Within HSE06, as a correction to r2SCAN+rVV10, ordered CuIn0.5Al0.5S2 (101) (I-4, no. 82) is found to have an ionisation energy calculated with HSE06 of 6.13 eV and an electron affinity χ of the lowest-energy surface calculated with HSE06 of 3.87 eV.
Within HSE06, as a correction to r2SCAN+rVV10, the (010) surface of Cd4Te3S (Pmm2) is found to have an ionisation energy calculated with HSE06 of 5.66 eV and an electron affinity χ of the lowest-energy surface calculated with HSE06 of 4.23 eV.
The (110) surface of CuBS2 (I-42d) was studied in HSE06, as a correction to r2SCAN+rVV10, where its ionisation energy calculated with HSE06 equals 5.90 eV and its EA (HSE06) equals 3.16 eV.
Within HSE06, as a correction to r2SCAN+rVV10, O3-lithium chromium oxide (0001) (remark: about 2.1 eV more on a face of like energy) is found to have an ionisation energy calculated with HSE06 of 3.54 eV and an electron affinity χ of the lowest-energy surface calculated with HSE06 of -1.45 eV.
Within HSE06, as a correction to r2SCAN+rVV10, C2 F6 Mg1 O6 Se2 (0001) (R-3, no. 148) is found to have an ionisation energy calculated with HSE06 of 8.41 eV and an electron affinity χ of the lowest-energy surface calculated with HSE06 of 2.02 eV.
Within HSE06, as a correction to r2SCAN+rVV10, Al1 K1 P2 Rb2 (010) (Ibam, no. 72) is found to have an ionisation energy calculated with HSE06 of 1.89 eV and an electron affinity χ of the lowest-energy surface calculated with HSE06 of 0.25 eV.
Ge1 In2 N4 Zn1 (110) (Pmn21, no. 31) was studied in HSE06, as a correction to r2SCAN+rVV10, where its ionisation energy calculated with HSE06 equals 5.89 eV and its electron affinity χ of the lowest-energy surface calculated with HSE06 equals 4.15 eV.
wolframite-type scandium niobate (010) (P2/c, no. 13) was studied in HSE06, as a correction to r2SCAN+rVV10, where its ionisation energy calculated with HSE06 equals 8.09 eV and its EA (HSE06) equals 2.96 eV.
As1 Cd1 P1 (100) (Pna21, no. 33) was studied in HSE06, as a correction to r2SCAN+rVV10, where its ionisation energy calculated with HSE06 equals 4.94 eV and its electron affinity χ of the lowest-energy surface calculated with HSE06 equals 2.94 eV.
Within HSE06, as a correction to r2SCAN+rVV10, the (010) surface of NdTaO4 (C2/c) (remark: 4f levels left out) is found to have an ionisation energy calculated with HSE06 of 8.16 eV and an EA (HSE06) of 2.49 eV.
The (11-20) surface of MnTiO3 (manganese titanate) (R3c, no. 161) was studied in HSE06, as a correction to r2SCAN+U+rVV10, where its ionisation energy calculated with HSE06 equals 6.25 eV and its electron affinity χ of the lowest-energy surface calculated with HSE06 equals 2.97 eV.
The (10-1) surface of LiAlMo2O8 (lithium aluminum molybdate) (P-1, no. 2) was studied in HSE06, as a correction to r2SCAN+rVV10 (remark: about 0.6 eV more on a face of like energy), where its ionisation energy calculated with HSE06 equals 9.17 eV and its EA (HSE06) equals 4.16 eV.
The (110) surface of zinc-blende GeSi (F-43m) was studied in HSE06, as a correction to r2SCAN+rVV10, where its ionisation energy calculated with HSE06 equals 5.13 eV and its EA (HSE06) equals 4.04 eV.
The (100) surface of hafnon (hafnium silicate) was studied in HSE06, as a correction to r2SCAN+rVV10, where its ionisation energy calculated with HSE06 equals 9.12 eV and its electron affinity χ of the lowest-energy surface calculated with HSE06 equals 1.84 eV.
Within HSE06, as a correction to r2SCAN+rVV10, F6 Pd1 Zr1 (01-12) (R-3, no. 148) is found to have an ionisation energy calculated with HSE06 of 9.44 eV and an electron affinity χ of the lowest-energy surface calculated with HSE06 of 5.10 eV.
Within HSE06, as a correction to r2SCAN, O11 Pr2 Te4 (101) (C2/c, no. 15) (against: InP) (remark: 4f levels left out) is found to have an ionisation energy calculated with HSE06 of 6.31 eV and an EA (HSE06) of 1.54 eV.
Within HSE06, as a correction to r2SCAN+rVV10, spinel cadmium indium sulfide (100) (remark: about 0.3 eV more on a face of like energy) is found to have an ionisation energy calculated with HSE06 of 6.75 eV and an EA (HSE06) of 4.45 eV.
Within HSE06, as a correction to r2SCAN+rVV10, Al1 Li1 Na2 P2 (010) (Cmce, no. 64) is found to have an ionisation energy calculated with HSE06 of 3.10 eV and an electron affinity χ of the lowest-energy surface calculated with HSE06 of 0.50 eV.
N1 Nd3 S3 (100) (Pnma, no. 62) was studied in HSE06, as a correction to r2SCAN+rVV10 (remark: 4f levels left out), where its ionisation energy calculated with HSE06 equals 5.22 eV and its EA (HSE06) equals 3.31 eV.
The (111) surface of In3CrO6 (Ia-3) was studied in HSE06, as a correction to r2SCAN+U+rVV10, where its ionisation energy calculated with HSE06 equals 7.21 eV and its EA (HSE06) equals 3.92 eV.
Within HSE06, as a correction to r2SCAN+rVV10, wurtzite indium phosphide (10-10) is found to have an ionisation energy calculated with HSE06 of 5.54 eV and an EA (HSE06) of 4.05 eV. In experiments on InP (F-43m), the ionisation energy is 5.7 eV (sum of gap and electron affinity). In experiments on InP (zincblende, F-43m), the electron affinity is 4.38 eV.
Within HSE06, as a correction to r2SCAN+rVV10, As1 Ba1 Cd1 H1 (102) (P4/nmm, no. 129) is found to have an ionisation energy calculated with HSE06 of 3.91 eV and an electron affinity χ of the lowest-energy surface calculated with HSE06 of 2.60 eV.
Ga2 S1 Si1 (110) (I-42d, no. 122) was studied in HSE06, as a correction to r2SCAN+rVV10, where its ionisation energy calculated with HSE06 equals 5.63 eV and its electron affinity χ of the lowest-energy surface calculated with HSE06 equals 3.56 eV.
Within HSE06, as a correction to r2SCAN+rVV10, Pd3 Se8 Ta2 (110) (Pbam, no. 55) is found to have an ionisation energy calculated with HSE06 of 5.60 eV and an EA (HSE06) of 4.46 eV.